First-principles data

Within PBEsol, Ta2O5 [Pmmn] (+1.5% uniaxial strain along [001]) is found to have a lattice constant a of 3.839 Å, a lattice constant b of 12.96 Å, a lattice constant c of 3.925 Å, a density of 7.514 g/cm³, a mean distance to the nearest neighbour of 1.902 Å and a shortest distance from Ta to its first shell of neighbours of 1.858 Å. Experimentally, unstrained Ta2O5 (phase not stated) has a density of 8.2 g/cm³ (printed as specific gravity).
Within r2SCAN+D3(BJ), PtHfSe4 [P2/m] (at 8 GPa) is found to have a lattice constant a of 5.580 Å, a lattice constant b of 3.668 Å, a lattice constant c of 5.934 Å, a density of 9.438 g/cm³, a mean distance to the nearest neighbour of 2.534 Å and a mean distance from the Hf site to its 6 nearest neighbours of 2.612 Å.
GeSb2Te4 [R-3m] was studied in LDA, where its volume equals 28.8 Å³ per atom.
Within PET-MAD-S 1.6 (machine-learned potential), Sn5GeSi4 [Imm2] is found to have a volume of 27.5 Å³ per atom.
Fe4CdCaO8 [R3m] was studied in PBE, where its formation energy equals -1.41 eV per atom.
Ni2InRbF10 [Pmma] was studied in PBE+U, where its largest spin moment on one atom equals 2.280 μB.
Within PBEsol, NiAs-type PtSn [P63/mmc] (+2% uniaxial strain along [1-100], other dimensions held) is found to have a density of states within about 0.2 eV of the Fermi level of 0.376 states/eV per atom, a mean Fermi velocity of 9.579 10⁵ m/s, an energy relative to the unstrained cell of 4.531 meV/atom and a uniaxial stress, positive in tension of 3.582 GPa.
Within HSE06@PBE, matlockite-type LaOCl (+4.5% biaxial strain in the (100) plane, other dimensions held) is found to have a computed smallest direct gap of 6.829 eV.
W3Ta2N5 [P-6m2] (on the lattice of V2W3N5) was studied in PBE, where its computed band gap equals 0.00 eV.
MoZrN2 [P-6m2] was studied in PET-OMAD-S (machine-learned potential), where its elastic constant C44 equals 133.0 GPa, its Poisson's ratio (Hill average) equals 0.311, its longitudinal speed of sound in a polycrystal equals 7.218 km/s, its transverse speed of sound in a polycrystal equals 3.778 km/s and its elastic Debye temperature equals 571.5 K.
InP [P-6m2] was studied in PBE, where its volume equals 22.1 Å³ per atom. In the lab, InP (F-43m) shows a volume of 25.27 Å³/atom (diffraction).
Bi2Pt3Se2 [I213] (+2% uniaxial strain along [110], other dimensions held) was studied in PBE, where its computed band gap equals 0.00 eV.
NbTaC2 [P4/mmm] (+1.5% biaxial strain in the (110) plane) was studied in PBEsol, where its density of states within about 0.2 eV of the Fermi level equals 0.340 states/eV per atom, its mean Fermi velocity equals 8.494 10⁵ m/s, its energy relative to the unstrained cell equals 11.38 meV/atom and its mean in-plane stress, positive in tension equals 11.42 GPa.
CdPbS2 [P3m1] (at 1 GPa) was studied in r2SCAN, where its lattice constant a equals 4.161 Å, its lattice constant c equals 7.811 Å, its density equals 5.442 g/cm³, its mean distance to the nearest neighbour equals 2.600 Å, its shortest distance from S to its first shell of neighbours equals 2.524 Å and its longest distance from S to its first shell of neighbours equals 2.756 Å.
Within PBE+D3, BiSb [Fm-3m] is found to have a formation energy of 0.04 eV per atom.
Within PBEsol, wurtzite InAs (remark: without LO-TO splitting) is found to have a highest zone-center phonon frequency of 210 cm⁻¹. Experiment gives InAs (P63mc) a highest zone-centre phonon of 217.2 cm⁻¹ (nanostructure, 78 K, Raman scattering).
TaTi [Cmmm] was studied in PBE, where its formation energy equals 0.07 eV per atom.
Ti2N2O [Cmc21] (-2% biaxial strain in the (100) plane) was studied in SevenNet-0+D3(BJ) (machine-learned potential), where its energy relative to the unstrained cell equals 2.836 meV/atom and its mean in-plane stress, positive in tension equals -1.467 GPa.
Within PBE, Ti2ScNaO6 [I-42m] is found to have a mean electron effective mass of 1.30 electron masses.
Within PBE, Al3PAsSb [Cm] is found to have a volume of 24.6 Å³ per atom.
Within PBE, Ni2Pt2SiGe3 [Pm] is found to have a density of states within about 0.2 eV of the Fermi level of 0.359 states/eV per atom.
MgZn4O5 [I-4m2] (-2.25% uniaxial strain along [001]) was studied in PBEsol, where its volume equals 11.8 Å³ per atom.
TiZrO4 [I41/amd] (+1.5% biaxial strain in the (100) plane, other dimensions held) was studied in PBE, where its computed smallest direct gap equals 3.245 eV. As measured, unstrained TiZrO4 (alloy, Pbcn) has a band gap of 3.65 eV (diffuse reflectance at room temperature).
A sheet of WMoO6 was studied in PBE (remark: doubtful), where its ionization potential equals 8.71 eV.